Compound, Space group, System, measured, Method, Result
GaAlN2, Pmmn, -1% isotropic strain within the (100) plane, -, vdW-DF-C09, theoretical lowest direct band-gap energy E_dir 2.165 eV
NaAuPbSe2, P2/c, -, -, HSE06, theoretical lowest direct band-gap energy E_dir 2.331 eV
Na2Li2CaP2, R-3m, "ε_[1-100] = -0.8%, uniaxial", -, r2SCAN+D4, theoretical lowest direct band-gap energy E_dir 1.844 eV
Ca2WO5, C2, -, -, TASK, theoretical lowest direct band-gap energy E_dir 4.587 eV
zinc aluminum selenide, I-42m, -, "ZnAl2Se4 (I-4): band gap 3.52 eV (13 K, optical energy gap)", LC-ωPBE, theoretical lowest direct band-gap energy E_dir 7.779 eV
ZrHfSe4, C2/m, -, -, HISS, theoretical lowest direct band-gap energy E_dir 1.363 eV
LiScNiGe, F-43m, -, -, HSE06, theoretical lowest direct band-gap energy E_dir 1.315 eV; reciprocal of the direction-averaged inverse hole effective mass 0.293 m₀
Li2MgI4, Cmmm, -, -, HISS+SOC, theoretical lowest direct band-gap energy E_dir 4.576 eV